LuIr2 in Fd-3m; optB86b-vdW; volume: 17.4 Å³ per atom [measured: volume = 17.30 Å³/atom (diffraction)]
zinc-blende BeTe; revPBE; bulk modulus: 53 GPa [measured: bulk modulus = 66.8 GPa]
spinel ZnCr2Se4; AM05; spin moment of Cr: 2.78 μB [measured: ordered moment = 3.04 μB (for Cr, at 1.5 K, by neutron diffraction, on a powder)]
o-TbMnO3; HSE (remark: in its own antiferromagnetic order; 4f moments left out); net magnetic moment: 0.00 μB per atom
Pd3P2S8 in P-3m1, trigonal; HSEsol; calculated least direct gap: 2.84 eV
BaSnS2 in P2_1/c, monoclinic; r2SCAN0; volume: 29.4 Å³ per atom [measured: volume = 28.57 Å³/atom (diffraction)]
ZnIn2Te4 in I-4; GGA-PBE; formation energy: -0.38 eV per atom
wurtzite ZnS in P6_3mc, hexagonal; revPBE; volume: 20.7 Å³ per atom [measured: volume = 19.81 Å³/atom (diffraction)]